First-principles data

In experiments on unstrained SiC (P63mc), the volume is 10.34 Å³/atom (diffraction). Calculations on wurtzite silicon carbide ((0001)-plane biaxial strain: +0.8%) with PET-OMat-S (machine-learned potential) yield a V/N of 10.7 A^3/atom.
With r²SCAN, we obtain for B6P (space group R-3m) (+2.4% biaxial strain in the (0001) plane, other dimensions held) a directionally averaged hole effective mass (harmonic mean) of 0.549 m₀, an E_strain of 15.93 meV per atom and an average in-plane normal stress (+ tensile, − compressive) of 12.61 GPa.
With PBEsol, we obtain for NiCuAl (space group P3m1, no. 156) a cell parameter a of 2.646 angstrom, a lattice parameter c of 5.953 angstrom, a theoretical density of 6.865 g/cm3 and a mean nearest-neighbour (NN) spacing of 2.457 angstrom.
Calculations on MoGeSi (space group P4/nmm, no. 129) with PET-OMat-S (machine-learned potential) (remark: without LO-TO splitting) yield a highest Γ-point phonon frequency of 377 cm^-1.